Computed values

MnFeGe (space group #59) (at 8 GPa) was studied in r2SCAN, where its largest Mn–ligand distance in the first coordination shell equals 3.122 Å and its relative change in volume ΔV/V0 equals -5.241 %.
Ba6ScPbO2 (space group P4/mmm) (P4/mmm order with 33% unlike pairs) was studied in WC (remark: doubtful: it includes the strain energy of another functional's geometry), where its energy difference ΔE with respect to the Fm-3m ordered configuration equals 2.603 meV/atom.
CuAl5 (space group #164) was studied in PBEsol, where its bulk modulus equals 92 GPa.
Within MACE-MPA-0 (machine-learned potential), W3Sn (space group #223) is found to have a ΔHf of 0.4 eV per atom.
Within r²SCAN+rVV10, B2 RhIn (-0.5% biaxial strain in the (110) plane) is found to have a theoretical energy gap of 0.0 eV.
C6H14N4O4Te2 (space group #2) (at 0.5 GPa) was studied in r²SCAN+D3(BJ), where its lattice constant a equals 6.044 Å, its unit-cell parameter b equals 7.647 Å, its cell parameter along the c axis equals 8.486 Å, its theoretical density equals 2.293 g/cm^3, its nearest-neighbor distance averaged over all atoms equals 1.173 Å and its min. O–1NN distance equals 1.212 Å.
Within r2SCAN, NbTaGe (space group I4/mmm) is found to have a ΔHf of -0.4 eV per atom.
Within SevenNet-0+D3(BJ) (machine-learned potential), InAl4N2P3 (space group #160) (+2% biaxial strain in the (0001) plane) is found to have a strain energy of 7.003 meV/atom and a mean biaxial stress (tension positive) of 3.258 GPa.
SrLiSn (space group #187) was studied in r2SCAN, where its theoretical density equals 4.131 g/cm^3, its nearest-neighbor distance averaged over all atoms equals 3.117 Å, its lattice constant a equals 5.064 Å, its cell parameter along the c axis equals 3.860 Å and its average of the 3 shortest interatomic distances from the Li site equals 2.924 Å.
Ru4Cu3Al3 (space group #8) (+1.6% biaxial strain in the (001) plane, other dimensions held) was studied in PBEsol, where its theoretical energy gap equals 0.0 eV.
Experimentally, LiLa2OsO6 (P21/c) has an ordered moment of 1.81 μB (powder, for Os, 3.5 K, neutron diffraction). Within PBEsol+SOC, LiLa2OsO6 (space group #14) is found to have a maximum atom-resolved spin moment of 1.724 μB and a maximum magnitude of the site-projected orbital moment of 0.109 μB.
Au8In3Sn (space group R3m) was studied in HSE03, where its theoretical energy gap equals 0.0 eV.
YSc2ZnN (space group P4/mmm) was studied in HSE06, where its bulk modulus equals 103 GPa.
TaIrCo4 (space group #216) (+1.5% biaxial strain in the (001) plane, other dimensions held) was studied in MACE-MPA-0 (machine-learned potential), where its strain energy equals 9.069 meV/atom and its mean biaxial stress (tension positive) equals 7.445 GPa.
Zr2CoNiSb2 (space group #115) (on the lattice of Zr2CoNiBi2) was studied in PBEsol, where its bulk modulus equals 108 GPa.
Within r2SCAN, W2Ru5Co (space group Amm2) is found to have a θD^el of 487.4 K.
La2Cu2PbSn (space group P-6m2) (-1.6% biaxial strain in the (0001) plane) was studied in LDA, where its atomic volume equals 24 A^3/atom.
BaAuSn (space group #187) was studied in HSE06, where its N(E) within ~0.2 eV of EF equals 0.371 states/eV per atom and its mean Fermi velocity ⟨vF⟩ equals 6.122 10⁵ m/s.
Within Hartree-Fock, TlCrIO6 (space group C2) (spins up-up-down) is found to have a net magnetic moment μ of 0.1 μ_B/atom.
Within PET-OMat-S (machine-learned potential), CaMgRh2Si2 (space group #164) is found to have a Hill shear modulus of 49.26 GPa, an E_Hill of 123.8 GPa, a C11 of 199.7 GPa, a C12 of 68.83 GPa, a C13 of 38.06 GPa and a C33 of 113.2 GPa.
Cu3Ni3Cd2 (space group Pmmm) was studied in r²SCAN+rVV10, where its N(E) within ~0.2 eV of EF equals 0.481 states/eV per atom.
C4H12F4O2Te2Sn2 (space group #2) was studied in HSE06+D3, where its atomic volume equals 13 A^3/atom.
Within PBEsol, ZnSb2SeSCl2 (space group #8) is found to have a theoretical density of 4.594 g/cm^3, a nearest-neighbor distance averaged over all atoms of 2.546 Å, a lattice constant a of 13.95 Å, a unit-cell parameter b of 3.806 Å, a cell parameter along the c axis of 6.686 Å and a β angle of the conventional unit cell of 90.63 deg.
Within r2SCAN, Zr3TaC2 (space group #164) is found to have an atomic volume of 16 A^3/atom.